Calculated properties

tetragonal VNbF6 [I4/mmm], biaxially strained by +4.5% in the (001) plane
functional: MACE-MPA-0 (machine-learned potential)
volume: 18 A^3/atom

monoclinic silver gallium ditelluride [C2]
functional: optB88-vdW
volume: 32 A^3/atom
lab value: AgGaTe2 (I-42d): volume = 29.51 Å³/atom (diffraction)